Band gap, by material and method

### Li2PbSiS4 (I-42m)
| source | value | notes |
|---|---|---|
| r2SCAN+rVV10 | 2.65 eV | calculated |
| an optimally tuned hybrid with spin-orbit coupling | 2.50 eV | calculated |
| r²SCAN | 2.65 eV | calculated |
| DD-r2SCANH with spin-orbit coupling | 2.53 eV | calculated |
| HSE06 | 3.05 eV | calculated |
| experiment | 2.51 eV | tetragonal |

### Pr2O2Te (I4/mmm)
| source | value | notes |
|---|---|---|
| PBEsol+SOC | 0.00 eV | calculated |
| r²SCAN | 0.32 eV | calculated |
| MS-B86bl | 0.00 eV | calculated |
| PBEsol | 0.00 eV | calculated |
| experiment | 2.6 eV | powder, diffuse reflectance |

### UPt4Au (F-43m)
| source | value | notes |
|---|---|---|
| WC | 0.00 eV | calculated |
| PBEsol | 0.00 eV | calculated |
| MS1 | 0.00 eV | calculated |
| PBEsol+SOC | 0.00 eV | calculated |
| r²SCAN | 0.00 eV | calculated |
| experiment | 0 eV | a metal, no gap |

### LaIn3 (Pm-3m)
| source | value | notes |
|---|---|---|
| PBE | 0.00 eV | calculated |
| vdW-DF-cx | 0.00 eV | calculated |
| r2SCAN+D3(BJ) | 0.00 eV | calculated |
| LDA | 0.00 eV | calculated |
| PBEsol+D3(BJ) | 0.00 eV | calculated |
| rSCAN | 0.00 eV | calculated |
| LDA+U | 0.00 eV | calculated |
| r²SCAN | 0.00 eV | calculated |
| experiment | 0 eV | a metal, no gap |

### NiAs-type PtSb (P63/mmc)
| source | value | notes |
|---|---|---|
| LDA | 0.00 eV | calculated |
| PBEsol | 0.00 eV | calculated |
| HSE06 | 0.00 eV | calculated |
| vdW-DF-C09 | 0.00 eV | calculated |
| RPBE | 0.00 eV | calculated |
| r2SCAN+rVV10 | 0.00 eV | calculated |
| PBE | 0.00 eV | calculated |
| r²SCAN | 0.00 eV | calculated |
| experiment | 0 eV | B8_1, a metal, no gap |

### beta-Ti3Au (Pm-3n)
| source | value | notes |
|---|---|---|
| HSE06 | 0.00 eV | calculated |
| r²SCAN | 0.00 eV | calculated |
| HSE12s+SOC | 0.00 eV | calculated |
| SCAN | 0.00 eV | calculated |
| WC | 0.00 eV | calculated |
| LDA | 0.00 eV | calculated |
| PBEsol | 0.00 eV | calculated |
| r2SCAN+rVV10 | 0.00 eV | calculated |
| experiment | 0 eV | A15, a metal, no gap |

### KCl (Fm-3m)
| source | value | notes |
|---|---|---|
| r2SCAN+rVV10 | 5.81 eV | calculated |
| dielectric-dependent hybrid r2SCAN | 9.00 eV | calculated |
| HSE06 | 6.59 eV | calculated |
| experiment | 8.5 eV | NaCl structure, approximate value |
| experiment | 8.7 eV | - |

### Y2C (R-3m)
| source | value | notes |
|---|---|---|
| r²SCAN | 0.00 eV | calculated |
| PBE | 0.00 eV | calculated |
| PBEsol | 0.00 eV | calculated |
| LDA | 0.00 eV | calculated |
| vdW-DF-cx+U | 0.00 eV | calculated |
| PW91 | 0.00 eV | calculated |
| HSE06 | 0.00 eV | calculated |
| MS0 | 0.00 eV | calculated |
| experiment | 0 eV | metallic, no gap |